Calculated properties

- Si2W3 [P4/mbm, tetragonal], under biaxial strain of +2% in the (001) plane: PET-OMat-S (machine-learned potential) volume 14.8 Å³/atom
- D1a MoNi4, ε_[110] = -1.5%, uniaxial: r2SCAN lattice constant c 3.551 Å, density 9.723 g/cm³, mean distance to the nearest neighbour 2.497 Å, shortest distance from Mo to its first shell of neighbours 2.510 Å, longest distance from Mo to its first shell of neighbours 2.536 Å, mean transverse strain 0.546 %; vs measured: unstrained MoNi4 (D1a, I4/m): a = 5.72, c = 3.56 Å
- Ca3IrO6 [Fm-3m, cubic]: r2SCAN (remark: doubtful: a missing or small moment may come from starting with too little spin, or none) largest spin moment on one atom 0.001 μB
- Rh2Pt2Cu3 [C2/m]: r2SCAN volume 13.4 Å³/atom
- Co4Fe3Si [P4/mmm, tetragonal]: PBEsol volume 10.8 Å³/atom
- Cs2CdSbH [P21/m]: LDA calculated band gap 1.21 eV
- fluorite-type O2Si: HSE06 calculated smallest direct gap 3.634 eV; vs measured: O2Si (P42/mnm): optical gap 8.75 eV (single crystal, 290 K, optical absorption threshold)
- CoFe2Ni [P4/mmm, tetragonal], under biaxial strain of -4.5% in the (110) plane: PBEsol volume 10.3 Å³/atom